First-principles data

orthorhombic Na2FeO4 (Cmcm), spins antiparallel between neighbouring (001) planes | DFT (PBE) | cell volume per atom 14.2 Å³/atom
CdI2-type FeBr2, -0.5% strain applied along the [11-20] axis | DFT-LDA | cell volume per atom 22.1 Å³/atom [expt.: unstrained FeBr2 (P-3m1): volume = 25.63 Å³/atom (293 K, diffraction)]
α-TeO2, under biaxial strain of -1.6% in the (001) plane | PET-OMat-S (machine-learned potential) | cell volume per atom 15.3 Å³/atom [expt.: unstrained TeO2 (P41212): volume = 14.70 Å³/atom (diffraction)]
WPb2 (P6222) | DFT (PBEsol) | cell volume per atom 21.7 Å³/atom